Ag1 Co1 Cu6 in Pmm2 by PBEsol+DMFT => largest local d moment surviving at long times in the paramagnet 1.071 μ_B, maximum short-time (τ = 0) d-shell moment 1.632 μ_B, quasiparticle mass enhancement 1/Z 2.287
cubic Mg2Ge, +1% isotropic strain within the (111) plane by LDA (remark: doubtful: the gap is so narrow that the bands may be crossed or inverted) => calculated direct band gap 0.751 eV [lab value: unstrained Mg2Ge (Fm-3m): smallest direct gap = 1.64 eV]
SrCaN4 in C2, at 6 GPa by PET-OMAD-S (machine-learned potential) => mean atomic volume 12.7 Å3/atom
P4 Pb2 Si1 Sn1 in I-4 by HSE (remark: without LO-TO splitting) => maximum zone-center phonon frequency (no LO-TO splitting) 476 1/cm
Mg2Zn3O5 in Imm2, -4.5% biaxial strain in the (001) plane, other dimensions held by MACE-MPA-0 (machine-learned potential) => strain energy 46.16 meV/atom, average of the two in-plane principal stresses (tension taken as positive) -14.63 GPa
Ge1 La1 Pt1 Si1 in Cmcm by HSE => mean atomic volume 20.2 Å3/atom
Co2 Fe1 Rh1 in Pmm2 by v2-sregTM (remark: not the ground state) => total magnetic moment per atom 1.71 μB/atom
NiPt2 in Cmmm by GGA-PBEsol => total magnetic moment per atom 0.32 μB/atom
hexagonal ZrO, at a pressure of 5 GPa by LDA => density of electronic states g(E) within roughly 0.2 eV on either side of the Fermi level 0.052 states/eV per atom
Mg1 Ru3 Ta8 in P4/mmm by r²SCAN => density of electronic states g(E) within roughly 0.4 eV on either side of the Fermi level 0.783 states/eV per atom, modulus of rigidity (Hill average) 56.80 GPa, E_VRH 155.2 GPa, C11 262.2 GPa, C12 231.2 GPa, C13 150.8 GPa
Fe1 O6 Sc2 Sr1 in R-3 by r²SCAN => total magnetic moment per atom 0.20 μB/atom
As6 B1 In5 in Pm by WC (remark: doubtful: it includes the strain energy of another functional's geometry) => enthalpy of formation -0.02 eV atom⁻¹
Heusler MnCo2Ge, (001) biaxial strain, ε∥ = +1.6%, ε⊥ = 0 by r²SCAN => density of electronic states g(E) within roughly 0.2 eV on either side of the Fermi level 0.351 states/eV per atom, average electron speed at the Fermi level 5.121 10⁵ m/s, spin polarisation of the electronic states near the Fermi level 67.04 %, maximum local spin moment 3.308 μ_B, strain energy 7.958 meV/atom, average of the two in-plane principal stresses (tension taken as positive) 6.867 GPa [lab value: unstrained MnCo2Ge (Fm-3m): ordered moment = 3.61 μB (for Mn, spin moment, neutron scattering)]
Li1 O3 Ta1 in R-3c by mBEEF => electron effective mass 0.65 m_e
Ca1 Cd3 Se2 Te2 in P3m1 by PET-MAD-S 1.6+D3(BJ) (machine-learned potential) => enthalpy of formation -0.87 eV atom⁻¹
Ag4 In3 Sn3 in P2/c by PET-OMat-S (machine-learned potential) => mean atomic volume 24.6 Å3/atom
Au1 Cd1 Ge4 Sb4 in P2, at a pressure of 3 GPa by GGA-PBEsol => a-axis lattice constant 6.123 Å, unit-cell edge length b 6.258 Å, lattice constant c 6.631 Å, crystal density 8.107 g cm⁻³, average nearest-neighbor distance ⟨dNN⟩ 2.641 Å, Cd-site bond length averaged over the 8 nearest neighbours 3.038 Å
Co1 Sn1 in P21/c by PET-OMat-S (machine-learned potential) => mean atomic volume 15.9 Å3/atom
Cd2 N4 Nb1 W1 in P-6m2 by TPSS => power reflection coefficient at 589 nm 33.28 %, refractive index at a wavelength of 589 nm 3.271, optical constant k at λ = 589 nm 1.169, refractive index at a wavelength of 193 nm 2.229, optical constant k at λ = 193 nm 2.416
Al1 S4 W1 in Cmmm by PET-MAD-S 1.6 (machine-learned potential) (remark: without LO-TO splitting) => maximum zone-center phonon frequency (no LO-TO splitting) 459 1/cm
PdSn3P4 in Pc by r²SCAN => crystal density 5.004 g cm⁻³, average nearest-neighbor distance ⟨dNN⟩ 2.438 Å, a-axis lattice constant 7.081 Å, unit-cell edge length b 8.223 Å, lattice constant c 7.110 Å, conventional unit-cell parameter β 109.9 degrees
Hf2Zr2Se7Te in Cm, +2% uniaxial strain along [001], other dimensions held by r2SCAN+D3(BJ) (remark: doubtful: the gap is so narrow that the bands may be crossed or inverted) => calculated direct band gap 0.145 eV
Hf4 Mo1 N4 V1 in Cm by MACE-MPA-0 (machine-learned potential) => compression modulus 242 GPa
C9H5N in P-1, +1.5% biaxial strain in the (010) plane by rVV10 => mean atomic volume 11.1 Å3/atom [lab value: unstrained C9H5N (P-1): volume = 11.57 Å³/atom (173 K, diffraction)]